- rhombohedral MgCr$_4$S$_8$ in R3m, no. 160, uniaxial strain ∥ [11$\bar{2}$0]: +1.5%: PBE mean transverse strain -0.465 %
- MgCdPb2O4 in P4mm: rev-vdW-DF2 volume 16.4 Å³ per atom
- orthorhombic Na$_2$SiO$_3$ in Cmc2$_1$, no. 36, -2.4% (010) biaxial strain: PBEsol calculated smallest direct gap 4.282 eV
- h-BN, uniaxial strain ∥ [11$\bar{2}$0]: +1%: rev-vdW-DF2 volume 9.0 Å³ per atom [experiment: unstrained BN (P63/mmc): volume 9.04 Å³/atom (diffraction)]